Computed values

Compound & Space group & System & Method & Remark & Result & experiment \\
\hline
low quartz (SiO₂) & - & - & PBE+D3 & - & theoretical smallest direct gap 6.064 eV & SiO2 (P42/mnm): optical gap = 8.75 eV (single crystal, 290 K, optical absorption threshold) \\
orthorhombic GaAl₂ & Immm & - & GGA-PBE & - & formation energy 0.03 eV/atom & - \\
tetragonal BaPbHf₂O₆ & P4/mmm & - & r²SCAN & doubtful & hole mass (harmonic mean over directions) 1.553 m_e & - \\
Pb2ZrTiO6 & Pmm2 & -2.25% biaxial strain in the (001) plane, other dimensions held & GGA-PBEsol & - & theoretical band gap 2.25 eV & - \\
monoclinic W₃Mo & P2/m & +0.75% uniaxial strain parallel to [100] & GGA-PBEsol & doubtful & energy relative to the unstrained cell 0.888 meV/atom & - \\
orthorhombic ZnSnO₃ & Pnma & keeping the CdSnO₃ lattice & PBE+D3 & - & mean electron effective mass 0.12 m_e & - \\
cubic CoNiAl₂ & Fm3̄m & - & EAM (force field) & - & longitudinal speed of sound in a polycrystal 5.317 km/s; transverse speed of sound in a polycrystal 2.236 km/s; elastic Debye temperature 318.6 K & - \\
A7 Sb & - & -0.5% uniaxial strain parallel to [112̄0] & PET-MAD-S 1.6 (machine-learned potential) & - & volume 31.7 Å³/atom & unstrained Sb (R-3m): volume = 29.99 Å³/atom (78 K, diffraction) \\